Task: estimate the LDA (VWN) result for a (100)-oriented surface of Co-Fe compound CoFe (Cmmm, No. 65) (t_film = 9.7 Å) (remark: doubtful).
Answer: magnetic moment 2.17 μB/atom

Task: estimate the WC result for Al2MnCu (P4/mmm).
Answer: magnetic moment 0.54 μB/atom

Task: estimate the r2SCAN+rVV10 result for yttrium titanium nickel oxide (Y₄TiNi₃O₁₂) (P-1, No. 2).
Answer: magnetic moment 0.20 μB/atom

In experiments on Ni (Fm-3m), the saturation moment per atom is 0.606 μB (fcc, 0 K).
Task: estimate the WC result for Ni.
Answer: magnetic moment 0.62 μB/atom

Q: What does PBE give for a (110)-oriented surface of Fe-Co-Ni compound Fe₂CoNi (P4/mmm, No. 123) (t_film = 8.1 Å) (remark: doubtful: the cells may differ in a second way, such as a distortion that only some of them made, so their differences needn't come from the stated change)?
A: The magnetic moment is 1.98 μB/atom.

Experiment gives BrCrS (Pmmn) a saturation moment per atom of 0.9167 μB (orthorhombic layered van der Waals, single crystal, in a saturating field, magnetization).
Task: estimate the rev-vdW-DF2 result for BrCrS (Pmmn, No. 59).
Answer: magnetic moment 1.00 μB/atom

Task: estimate the LDA result for a (111)-oriented surface of Be-Mn compound Be₃Mn (Pm-3m, No. 221) (t_film = 9.3 Å).
Answer: magnetic moment 0.01 μB/atom

Task: estimate the PBEsol result for WV2MoO10 (P-4).
Answer: magnetic moment 0.09 μB/atom

Task: estimate the PBE result for a (10-10) slab of Cr-Fe compound CrFe₂ (~10 Å slab cut parallel to {211} of the cubic parent structure, with Ni occupying the outermost Fe sites) (remark: doubtful).
Answer: magnetic moment 0.81 μB/atom

Task: estimate the optB88-vdW result for a (110)-oriented surface of ferrite (Fe) (t_film = 16.0 Å).
Answer: magnetic moment 2.31 μB/atom

Task: estimate the LDA result for a (100)-oriented surface of lithium iron nickel oxide (Li₂FeNiO₄) (I-4m2, No. 119) (t_film = 3.9 Å).
Answer: magnetic moment 0.37 μB/atom

Q: What does PBE give for HfMoO₈TiV (P2, No. 3)?
A: The magnetic moment is 0.23 μB/atom.